| compound | symmetry | system | expt. | theory | remark | result |
|---|---|---|---|---|---|---|
| InTe-II | - | - | a = 6.177 Å (298 K) | vdW-DF3-opt2 | - | lattice parameter along the a axis 6.227 Å |
| rock-salt PbTe | Fm-3m | - | zone-centre TO phonon = 32.2 cm⁻¹ (300 K) | revTPSS | - | TO phonon frequency at Γ 43.5 1/cm |
| Cs2ZnGe3Se8 | #19 | on the r2SCAN+rVV10 structure | band gap = 2.31 eV (orthorhombic) | G₀W₀@r2SCAN, plus r2SCAN's shift by spin-orbit coupling | - | theoretical lowest direct bandgap 2.81 eV |
| full-Heusler Ni2VSn | - | - | - | optB86b-vdW | in its own antiferromagnetic order | net magnetization 0.00 μB per atom |
| LaIn3 intermetallic | #221 | - | a = 4.732 Å | B3LYP | - | lattice parameter along the a axis 4.860 Å |
| Na2Te | Fm-3m | - | - | r2SCAN-L | - | theoretical lowest direct bandgap 2.57 eV |
| thallium cadmium iodide (Tl4CdI6) | #128 | - | volume = 37.19 Å³/atom (293 K, diffraction) | r2SCAN0 | - | atomic volume 38.7 Å^3/atom |
| distorted-rutile NbO2 | #88 | - | shear modulus = 97.7 GPa (tetragonal, 298 K, Hill average from single-crystal constants, ultrasonic pulse), Poisson's ratio = 0.318 (tetragonal, 298 K, Hill average from single-crystal constants, ultrasonic pulse), C11 = 433 GPa (low-temperature phase (distorted rutile), single crystal, low temperature), C12 = 93 GPa (single crystal, 293 K), C13 = 171 GPa (low-temperature phase (distorted rutile), at low temperature) | HSE06+D3 | - | effective isotropic shear modulus μ 100 GPa; isotropic Young's modulus 266 GPa; isotropic Poisson's ratio 0.327; elastic stiffness constant C11 464 GPa; elastic stiffness constant C12 100 GPa; elastic stiffness constant C13 190 GPa |
| Ba(N3)2 | #11 | - | static permittivity = 7.7 | DFT-PBEsol | - | static dielectric constant 7.4 |
| zinc-blende GaN | #216 | - | a = 4.53 Å (zincblende) | rVV10 | - | lattice parameter along the a axis 4.575 Å |
| tetragonal CeC2 | - | - | volume = 16.21 Å³/atom (diffraction) | AM05 | - | atomic volume 14.3 Å^3/atom |
| RbTi2(PO4)3 | #167 | - | bulk modulus = 104 GPa (R-3c, single crystal, high-pressure single-crystal XRD) | PET-MAD, Reuss's bound at 300 K, on a structure that the potential relaxed and DFT didn't | - | bulk modulus K 111 GPa |
| Ba(IO3)2·H2O | C2/c | - | volume = 14.91 Å³/atom (diffraction) | AM05 | - | atomic volume 15.2 Å^3/atom |
| B6P | #166 | - | band gap = 3.3 eV (300 K, indirect) | DFT-PBE | - | theoretical bandgap energy 2.49 eV |
| rutile SnO2 | - | - | highest zone-centre phonon = 776 cm⁻¹ (rutile, single crystal, B2g, Raman) | PET-OMAD, harmonic, on a structure that the potential relaxed and DFT didn't | without LO-TO splitting | highest-frequency Γ mode without LO–TO splitting 724 1/cm |
| Rb2AgVS4 | Fddd | on the r2SCAN+rVV10 structure | - | r2SCANh | - | theoretical bandgap energy 2.24 eV |
| wulfenite (PbMoO4) | - | - | formation enthalpy = -1051.9 kJ/mol (wulfenite, 298.15 K) | rev-vdW-DF2 | - | formation enthalpy -1.95 eV atom⁻¹ |
| antifluorite Be2B | Fm-3m | - | formation enthalpy = -16.7 kcal/mol (298 K) | BLYP | - | formation enthalpy -0.05 eV atom⁻¹ |
| KEuPSe4 | #11 | - | - | RPBE | - | m_spin(Eu) 6.83 Bohr magnetons |
| α-KHF2 | #140 | - | a = 5.67, c = 6.81 Å (tetragonal) | vdW-DF-cx | - | lattice parameter along the a axis 5.688 Å; unit-cell edge length c 6.805 Å |
| zinc-blende SiC | - | - | C44 = 250 GPa (3C) | MS2 | - | elastic stiffness constant C33 413 GPa; elastic stiffness constant C44 257 GPa; elastic stiffness constant C66 257 GPa |
| rhombohedral BiFeO3 | R3c | - | - | DFT (LDA) | - | formation enthalpy -1.43 eV atom⁻¹ |
| trigonal Li2ZrF6 | - | - | - | revPBE | the highest of several in any direction | wavenumber of the LO mode at the zone centre 580 1/cm |
| Nb2AlC MAX phase | P63/mmc | - | shear modulus = 117 GPa, Young's modulus = 286 GPa, Poisson's ratio = 0.21 | HSE06+D3 | - | effective isotropic shear modulus μ 134 GPa; isotropic Young's modulus 330 GPa; isotropic Poisson's ratio 0.234; elastic stiffness constant C11 356 GPa; elastic stiffness constant C12 124 GPa; elastic stiffness constant C13 137 GPa |